First-principles data

We ran DFT-r2SCAN on rhombohedral HfTaC2 in R-3m and found that its E_f is -0.93 eV per atom.

We ran DFT-PBE on GdPt2BeSi in I4mm and found that its E_f is -0.96 eV per atom.

When orthorhombic ZnVF4 in Cmmm is calculated with r²SCAN+U, the E_f is -2.80 eV per atom.

We ran DFT-r2SCAN on CaLa2Cu2O6 in I4mm and found that its E_f is -2.49 eV per atom.

When Ba2AsCl in R-3m is calculated with HSEsol, the E_f is -1.91 eV per atom.

We ran DFT-r2SCAN on orthorhombic W2TeSeI2 in Imm2 and found that its E_f is -0.19 eV per atom.

When hexagonal BaPb2F6 in P-6 is calculated with HSEsol, the E_f is -2.90 eV per atom.

We ran DFT-r2SCAN on monoclinic KNaCd3O4 in Cm and found that its E_f is -1.28 eV per atom.

We ran DFT-r2SCAN on AgP2O6 in Pmc21 and found that its E_f is -1.76 eV per atom.

When cubic Na6TaNbSe8 in F-43m is calculated with DFT-HSE06, the E_f is -1.09 eV per atom.

When rhombohedral CsZr2Cl9 in R3m is calculated with r²SCAN+rVV10, the E_f is -2.22 eV per atom.

When 6R-calcium digermanide is calculated with DFT-r2SCAN, the E_f is -0.56 eV per atom.

We ran r²SCAN+D4 on m-gallium(II) telluride and found that its E_f is -0.42 eV per atom. When it is measured, the formation enthalpy is -78 kJ/mol (298 K, calorimetry).

We ran DFT-PBE on tetragonal RhNbO4 in I41md and found that its E_f is -1.83 eV per atom.

When orthorhombic KPbBi in Pnma is calculated with r²SCAN+rVV10, the E_f is -0.37 eV per atom.

We ran DFT-r2SCAN on orthorhombic CaMn2N2 in Imm2 and found that its E_f is -0.62 eV per atom.

We ran PBE0 on rhombohedral K3(CO3)F in R-3c and found that its E_f is -2.07 eV per atom.

When tetragonal beryllium fluoride in I4/mcm is calculated with r²SCAN+rVV10, the E_f is -3.33 eV per atom. In experiments on BeF2 (P3121), the formation enthalpy is -1027 kJ/mol, or -3.547 eV/atom (298 K, Kubaschewski thermochemical tables).

When monoclinic CsAlTiO4 in C2/m is calculated with DFT-PBEsol, the E_f is -2.85 eV per atom.

We ran r²SCAN+U on In4V3ReO14 in R-3m and found that its E_f is -2.05 eV per atom.

We ran DFT-r2SCAN on rhombohedral barium calcium tungstate in R-3 and found that its E_f is -3.07 eV per atom.

We ran DFT-r2SCAN on orthorhombic BaAlBO4 in Pna21 and found that its E_f is -3.08 eV per atom.

When orthorhombic PbSc2O4 in Cmcm is calculated with DFT-PBEsol, the E_f is -2.82 eV per atom.

We ran r²SCANh on ThHfN2H2 in I-42d and found that its E_f is -1.37 eV per atom.